Computed values

Calculations on CaReB4 (Pbam) with r²SCAN yield a net spin moment of 0.00 Bohr magnetons per atom.
With r²SCAN, we obtain for Li3Mn5Ni5Ge5 (Pmmn) a modulus of rigidity (G) of 44 GPa and an E of 116 GPa.
Calculations on Li3Hf3Ta2Co5Ge5 (C2) with HSE yield a theoretical direct band gap of 1.95 eV.
With r2SCAN, at 300 K with vibrations, we obtain for LaMnAsO6 (P312) a r2SCAN volume at 300 K including vibrational effects of 12.33 Å^3/atom.
Calculations on zeta-V2O5 (temperature: 300) with Boltzmann equation in r2SCAN+U yield a lattice thermal conductivity κ_l along the lowest-conductivity direction, calculated with r²SCAN+U at 300 K of 2.64 W m⁻¹ K⁻¹, a r2SCAN+U average phonon linewidth-to-frequency ratio at 300 K of 2.5 % and a coherence fraction κ_C/κ_L at 300 K (r2SCAN+U, BTE) of 9.95 %.
Calculations on the (11-20) Co2AlSi2 surface (P-3m1) (nonmagnetic calculation) with r²SCAN yield an E_surf of 1.82 J m-2.
Calculations on delafossite YCuO2 (R-3m) (temperature: 300) with r2SCAN+U yield a four-phonon contribution to the total scattering rate of heat-carrying phonons at 300 K (BTE, r2SCAN+U) of 13.1 % and a phonon mean free path at 50% cumulative lattice thermal conductivity at 300 K (BTE, r2SCAN+U) of 132.3 nm.
With r2SCAN+rVV10, we obtain for CdAlSiAs3 (Cm) a theoretical density of 4.64 g cm⁻³, an energy relative to the most stable decomposition products of 32 meV/atom and a cohesion energy of 3.48 eV per atom.
Calculations on SiS2 (I4122) with HSE yield a volume of 26.1 Å^3/atom. In the lab, SiS2 (I-42d) shows a volume of 21.34 Å³/atom (diffraction).
Calculations on ZnAlNOF6 (P3) with r2SCAN+D3 yield a theoretical density of 3.02 g cm⁻³ and an energy relative to the most stable decomposition products of 34 meV/atom.
With r2SCAN's bands fitted to HSE06's (with spin-orbit coupling), we obtain for CdPo (F-43m) a band gap (+) or band overlap (−) of the band structure used, in HSE06 with SOC of 0.00 eV.
With Boltzmann equation in r2SCAN+rVV10, we obtain for β-SeO2 (Pmc21) a relative coherence contribution to the lattice thermal conductivity at 300 K (BTE, r2SCAN) of 13.07 %, a κ_L anisotropy (max/min) at 300 K from the r²SCAN phonon BTE of 3.14, a minimum principal component of κ_ph(300 K) from the BTE at the r²SCAN level of 1.06 W m⁻¹ K⁻¹, a r2SCAN Boltzmann-equation mean phonon linewidth relative to frequency at 300 K of 3.94 % and a r²SCAN+rVV10 κ_l,avg at T = 300 K of 1.9 W m⁻¹ K⁻¹.